Computed values

| crystal | symmetry | case | theory | remark | ionization potential [eV] | expt. |
|---|---|---|---|---|---|---|
| In4TeSeS2 | Cm, No. 8 | 2D slab, 2 layers thick | vdW-DF-cx | doubtful | 5.36 | - |
| rhombohedral WS2 | - | 2D slab, 4 layers thick | PBE+D3(BJ) | doubtful | 4.91 | WS2 (R3m): ionisation energy = 5.74 eV (film, 1 layer) |
| GaAl3As3Sb(010) slab | Cm, No. 8 | film 10.2 angstroms in thickness | LDA | - | 5.26 | - |
| GaAlSb2(11-20) slab | P3m1, No. 156 | film 4.4 angstroms in thickness | PBE | - | 5.20 | - |
| InGaAsBi(11-20) slab | R3m, No. 160 | film 8.8 angstroms in thickness | PBEsol | - | 4.45 | - |
| WMoSe3Te | C2/m | sheet, 2 layers | HSE06@PBE | - | 4.66 | - |
| Al4PAs3(010) slab | Cm, No. 8 | film 8.0 angstroms in thickness | HSE06@PBE | - | 5.87 | - |
| LiBiI4(110) slab | Imma, No. 74 | film 12.5 angstroms in thickness | SCAN | - | 6.46 | - |
| GeSi2(11-20) slab | P3m1, No. 156 | 3.9 Å layer with hydrogen surface passivation | PBE | - | 5.03 | - |
| AlIn3Se4 | P1 | sheet, 4 layers | PBE0@PBE | doubtful | 6.12 | - |
| Al3PAsSb(010) slab | Cm, No. 8 | film 6.1 angstroms in thickness | PBE | - | 5.13 | - |
| GaAlNAs | P3m1 | (11-20) surface, 5.4 Å film | r²SCAN | - | 5.33 | - |
| In2AlN3 | - | (100) surface slab, thickness ≈ 10 Å, indices referred to the ordered cell | PBE | - | 5.16 | - |
| B1 NaBr(110) slab | - | film 4.2 angstroms in thickness | r²SCAN | - | 6.50 | - |
| GaSb | - | (110) film, about 11 Å thick | HSE06@PBE | - | 4.76 | - |
| Hg5SSe4 | R3m | (11-20) surface, 6.5 Å film | PBEsol | - | 5.32 | - |